Task: estimate the DFT-PBEsol result for Cu₂TlRbF₆ in I422 (at 4 GPa).
Answer: a-axis lattice constant 5.675 Å, c-axis lattice parameter 7.998 Å, ρ_calc 6.844 g cm⁻³, mean nearest-neighbor separation 2.143 Å and ⟨dNN⟩ (Tl site, 12-fold coordination) 2.835 Å

Q: What does DFT-HSE06 give for HfOSe in P4/nmm (-1.5% biaxial strain in the (110) plane)?
A: The a-axis lattice constant is 3.603 Å, the c-axis lattice parameter is 6.540 Å, the ρ_calc is 10.70 g cm⁻³, the mean nearest-neighbor separation is 2.378 Å, the d_min(Se–first shell) is 2.794 Å and the distance from selenium to the furthest atom in its first coordination sphere is 3.084 Å.

Task: estimate the r²SCAN+D3(BJ) result for C₁₀H₂₄P₂O₄ in C2/m (at 2 GPa).
Answer: a-axis lattice constant 11.03 Å, unit cell dimension b 8.307 Å, ρ_calc 1.383 g cm⁻³, mean nearest-neighbor separation 1.201 Å, d_min(H–first shell) 1.087 Å and distance from hydrogen to the furthest atom in its first coordination sphere 1.434 Å

Task: estimate the DFT-r2SCAN result for ReNb₈ in I4/mmm (at 16 GPa).
Answer: a-axis lattice constant 9.618 Å, c-axis lattice parameter 3.175 Å, ρ_calc 10.51 g cm⁻³, mean nearest-neighbor separation 2.743 Å, d_min(Nb–first shell) 2.728 Å and distance from niobium to the furthest atom in its first coordination sphere 3.241 Å

Task: estimate the DFT-r2SCAN result for Y₃Ge₇ in Cmmm (+1.2% biaxial strain in the (001) plane).
Answer: a-axis lattice constant 4.053 Å, unit cell dimension b 25.30 Å, c-axis lattice parameter 4.083 Å, ρ_calc 6.147 g cm⁻³, mean nearest-neighbor separation 2.846 Å and d_min(Ge–first shell) 2.576 Å

Q: What does DFT-r2SCAN give for BaAl2ZrO6 in R32?
A: The a-axis lattice constant is 5.344 Å, the c-axis lattice parameter is 13.14 Å, the ρ_calc is 5.804 g cm⁻³, the mean nearest-neighbor separation is 1.995 Å, the d_min(Al–first shell) is 1.866 Å and the distance from aluminum to the furthest atom in its first coordination sphere is 2.017 Å.

Task: estimate the DFT-HSE06 result for CdPb₄Se₅ in Immm.
Answer: a-axis lattice constant 4.271 Å, unit cell dimension b 6.130 Å, c-axis lattice parameter 21.46 Å, ρ_calc 7.898 g cm⁻³ and mean nearest-neighbor separation 2.963 Å

Q: What does DFT-PBEsol give for wurtzite ZnS?
A: The a-axis lattice constant is 3.781 Å, the c-axis lattice parameter is 6.206 Å, the ρ_calc is 4.212 g cm⁻³, the mean nearest-neighbor separation is 2.318 Å, the d_min(Zn–first shell) is 2.318 Å and the distance from zinc to the furthest atom in its first coordination sphere is 2.322 Å.
When it is measured, a = 3.823 Å (298 K, powder X-ray diffraction) and the density is 4.09 g/cm³ (wurtzite 2H, X-ray density).

Q: What does DFT-r2SCAN give for WNb₂Si₃C₆ in P3m1 (-2% uniaxial strain along [1-100])?
A: The a-axis lattice constant is 3.142 Å, the c-axis lattice parameter is 16.46 Å, the ρ_calc is 6.129 g cm⁻³, the mean nearest-neighbor separation is 1.943 Å, the d_min(Si–first shell) is 1.896 Å and the distance from silicon to the furthest atom in its first coordination sphere is 1.927 Å.

Task: estimate the DFT-r2SCAN result for Ga₅PSb₄ in I4̄ (at 3 GPa).
Answer: a-axis lattice constant 9.322 Å, c-axis lattice parameter 5.903 Å, ρ_calc 5.610 g cm⁻³, mean nearest-neighbor separation 2.476 Å and ⟨dNN⟩ (Ga site, 4-fold coordination) 2.558 Å

Task: estimate the r²SCAN+D3(BJ) result for C₆Cl₂N₂S₄ in P2₁/c (at 2 GPa).
Answer: a-axis lattice constant 3.622 Å, unit cell dimension b 7.644 Å, c-axis lattice parameter 15.32 Å, ρ_calc 2.366 g cm⁻³, mean nearest-neighbor separation 1.488 Å and d_min(S–first shell) 1.626 Å
In experiments on C6Cl2N2S4 (P21/c), a = 3.85, b = 7.958, c = 15.528 Å (293 K, X-ray diffraction, on the paper's own axes).

Q: What does DFT-r2SCAN give for Al₄CuAg₂Ir in P3m1 (+0.5% biaxial strain in the (0001) plane)?
A: The a-axis lattice constant is 4.246 Å, the c-axis lattice parameter is 8.088 Å, the ρ_calc is 7.620 g cm⁻³, the mean nearest-neighbor separation is 2.550 Å, the d_min(Cu–first shell) is 2.451 Å and the distance from copper to the furthest atom in its first coordination sphere is 2.888 Å.

Q: What does DFT-PBEsol give for MnKF₃ in I4/mcm (-3% uniaxial strain along [001]) (remark: not the ground state)?
A: The a-axis lattice constant is 5.931 Å, the c-axis lattice parameter is 8.164 Å, the ρ_calc is 3.493 g cm⁻³, the mean nearest-neighbor separation is 2.212 Å, the d_min(F–first shell) is 2.041 Å and the distance from fluorine to the furthest atom in its first coordination sphere is 2.112 Å.
As measured, unstrained MnKF3 (perovskite, Pm-3m) has a density of 3.409 g/cm³ (single crystal, 298 K, X-ray density). As measured, unstrained MnKF3 (tetragonal, below Tc1, I4/mcm) has a = 5.885, c = 8.376 Å (95 K).

Q: What does DFT-r2SCAN give for Sn₄Ni₃ in C2/m (-2.4% uniaxial strain along [100])?
A: The a-axis lattice constant is 11.89 Å, the unit cell dimension b is 4.091 Å, the c-axis lattice parameter is 5.231 Å, the ρ_calc is 8.804 g cm⁻³, the mean nearest-neighbor separation is 2.578 Å and the d_min(Sn–first shell) is 2.507 Å.
Measurements on Sn4Ni3 (C2/m) find a = 12.214, b = 4.06, c = 5.219 Å (diffraction, on the paper's own axes). Measurements on unstrained Sn4Ni3 (C2/m) find a density of 8.65 g/cm³ (298 K).

Task: estimate the DFT-r2SCAN result for CrTi₂CN₂ in Fmm2 (at 12 GPa).
Answer: a-axis lattice constant 4.179 Å, unit cell dimension b 4.180 Å, c-axis lattice parameter 12.48 Å, ρ_calc 5.717 g cm⁻³, mean nearest-neighbor separation 2.054 Å and d_min(Ti–first shell) 2.052 Å

Q: What does DFT-PBEsol give for PtCoMnHf in Pmmm (-0.5% biaxial strain in the (001) plane)?
A: The a-axis lattice constant is 3.642 Å, the unit cell dimension b is 3.848 Å, the c-axis lattice parameter is 4.066 Å, the ρ_calc is 14.20 g cm⁻³, the mean nearest-neighbor separation is 2.649 Å and the d_min(Mn–first shell) is 2.649 Å.